crystal	space group	system	method	remark	result	experiment
Rb2CaBr4	C2/m	Te on the Br site (next to 2 Ca), sublattice concentration 1/20	r2SCAN	-	calculated largest eigenvalue gap in the neighborhood of the Fermi level 2.864 eV; calculated energy gap between occupied and unoccupied states 1.098 eV	-
Sr2ZrTiO6	C2/m	neutral antisite Ti on the Zr sublattice, supercell of 40 atoms	LC-ωPBE	-	calculated largest eigenvalue gap in the neighborhood of the Fermi level 9.087 eV; calculated energy gap between occupied and unoccupied states 9.087 eV	-
InGaS3	P61	Nb substituting for In, 1 in 6	DD-RSH-CAM	-	calculated largest eigenvalue gap in the neighborhood of the Fermi level 2.256 eV; calculated energy gap between occupied and unoccupied states 2.256 eV; M_tot per cell 2 μ_B; largest single-site spin moment (m_max) 1.308 μ_B	undoped InGaS3 (P61): band gap 2.73 eV (imaging spectroscopic ellipsometry)
Ba2ZnO3	C2/c	-	r2SCAN+rVV10	-	calculated largest eigenvalue gap in the neighborhood of the Fermi level 3.413 eV; calculated energy gap between occupied and unoccupied states 3.413 eV	-
hexagonal LaBr3	P63/m	I substituting for Br, 1 in 18	HSE06	-	calculated largest eigenvalue gap in the neighborhood of the Fermi level 4.360 eV; calculated energy gap between occupied and unoccupied states 4.360 eV	undoped LaBr3 (P63/m): band gap 5.3 eV
SrGe2O5	C2/c	Rb on the Sr site, sublattice concentration 1/4	r2SCAN+D3(BJ)-ATM	-	calculated largest eigenvalue gap in the neighborhood of the Fermi level 2.378 eV; calculated energy gap between occupied and unoccupied states 0.511 eV	-
Cu2ZnSiS2Te2	Fmm2	Cl on the S site, sublattice concentration 1/8	HSE06	-	calculated largest eigenvalue gap in the neighborhood of the Fermi level 0.676 eV; calculated energy gap between occupied and unoccupied states 0.676 eV; M_tot per cell 1 μ_B; largest single-site spin moment (m_max) 0.227 μ_B	-
alpha-Bi2Se3	-	Lu on the Bi site, sublattice concentration 1/14	HSE06+D3(BJ)	-	calculated largest eigenvalue gap in the neighborhood of the Fermi level 1.057 eV; calculated energy gap between occupied and unoccupied states 1.057 eV	undoped Bi2Se3 (quintuple-layer structure, R-3m): band gap 0.3 eV (ARPES)
ZrTi2H4	Fd-3m	Hf on the Ti site, sublattice concentration 1/16	B1WC	doubtful: the k-points may have missed a band edge, or a crossing of bands	calculated largest eigenvalue gap in the neighborhood of the Fermi level 0.579 eV; calculated energy gap between occupied and unoccupied states 0.579 eV	-
SrCO3	Imm2	neutral O vacancy (3-fold site), supercell of 30 atoms	HSE06	-	calculated largest eigenvalue gap in the neighborhood of the Fermi level 4.814 eV; calculated energy gap between occupied and unoccupied states 4.814 eV	-
Sr2TiO3F2	P4/nmm	vanadium on the Ti site, 25% V substitution	M05-2X	doubtful: the step to a band edge, which was taken from another method's bands, may not hold here	calculated largest eigenvalue gap in the neighborhood of the Fermi level 7.123 eV; calculated energy gap between occupied and unoccupied states 7.123 eV	undoped Sr2TiO3F2 (P4/nmm): band gap 3.36 eV (powder, 295 K, diffuse reflectance)
ZnTiSiO5	Cc	In on the Zn site, sublattice concentration 1/4	r2SCAN	-	calculated largest eigenvalue gap in the neighborhood of the Fermi level 3.082 eV; calculated energy gap between occupied and unoccupied states 0.160 eV	-